Au<sub>4</sub>KRbP<sub>2</sub> [I-4, No. 82]
functional: LDA
calculated band gap: 0.56 eV

Te<sub>4</sub>AsP<sub>3</sub>Cl<sub>4</sub> [P3m1, No. 156]
functional: HSE06+D3
calculated band gap: 1.60 eV

Cd<sub>3</sub>MgTe<sub>4</sub> [I-42m, No. 121]
functional: HSE06
calculated band gap: 1.94 eV

BeCaBaSb<sub>2</sub> [Cmc2<sub>1</sub>, No. 36]
functional: PBEsol
remark: doubtful: the gap is so narrow that the bands may be crossed or inverted
calculated band gap: 0.06 eV

Al<sub>3</sub>GaAs<sub>3</sub>Sb [Pmm2, No. 25]
functional: HSE06
calculated band gap: 1.58 eV

K2NiBr5 [I4mm]
functional: HSE06
calculated band gap: 0.93 eV

WVSe<sub>2</sub>Te<sub>2</sub> [P3m1, No. 156]
functional: r²SCAN+rVV10+SOC
calculated band gap: 0.00 eV

InGaY2N4 [R3m]
functional: MS0
calculated band gap: 0.91 eV

NbScO<sub>4</sub> [C2/m, No. 12]
functional: MS-PBEl
calculated band gap: 3.62 eV
measured: NbScO4 (P2/c): optical gap 4.8 eV (from a fit with excitons, not a Tauc plot, at room temperature, by diffuse reflectance, on a powder)

Al<sub>2</sub>InBN<sub>4</sub> [P-42m, No. 111], pressurized to 7.5 GPa
functional: r2SCAN
calculated band gap: 2.71 eV

SnZrSSe3 [P3m1]
functional: HSE06+D3(BJ)
calculated band gap: 0.90 eV

VLi<sub>3</sub>S<sub>3</sub>Se [R3m, No. 160]
functional: DSH
calculated band gap: 4.76 eV

CdSiS3 [R-3]
functional: GW (G0W0 from r²SCAN)
calculated band gap: 2.51 eV

GaInSSe [P3m1, No. 156], (0001) plane strained biaxially by -1.5%
functional: CAM-B3LYP
calculated band gap: 4.25 eV

LiK<sub>2</sub>Sb [R3m, No. 160]
functional: HSE06
calculated band gap: 1.08 eV

GaAl2B2Sb5 [R3m]
functional: r²SCAN0
calculated band gap: 1.01 eV

V2Ru3Zn [P4/mmm], -1.6% uniaxial strain along [001]
functional: PBEsol
calculated band gap: 0.00 eV

Na<sub>2</sub>KN<sub>9</sub> [C2/m, No. 12]
functional: HSE06
calculated band gap: 5.47 eV

CuRuHfSi<sub>2</sub> [I-4m2, No. 119], (001) plane strained biaxially by +1.5%
functional: optB86b-vdW
calculated band gap: 0.00 eV

RuRh2Zn [Cmmm]
functional: HSE06
calculated band gap: 0.00 eV

Pt<sub>3</sub>Ir<sub>6</sub>ZrHf<sub>2</sub> [C2/m, No. 12], (001) plane strained biaxially by -1.5%
functional: HSEsol
calculated band gap: 0.00 eV

CuBiZrS4 [Imma], at 2 GPa
functional: M06
calculated band gap: 1.54 eV

ZnHgMg<sub>2</sub>Te<sub>3</sub>S [Cm, No. 8]
functional: PBEsol+U
calculated band gap: 1.02 eV

Be<sub>4</sub>CsP<sub>3</sub> [P4/mmm, No. 123], pressurized to 4 GPa
functional: HSE06
calculated band gap: 1.29 eV